Simulation summary

crystal & symmetry & theory & V/N [Å³/atom] & observed \\
\hline
FePtCl$_6$ & C2/c & r²SCAN+U+rVV10 & 23.1 & - \\
SrPdZnSn$_2$ & P4/nmm & r2SCAN meta-GGA & 23.7 & - \\
CsS3 & P-1 & r²SCAN+rVV10 & 31.5 & volume = 30.64 Å³/atom (diffraction) \\
C14H16N6NiO4S2 & P-1 & r²SCAN+rVV10 & 10.2 & volume = 11.07 Å³/atom (123 K, diffraction) \\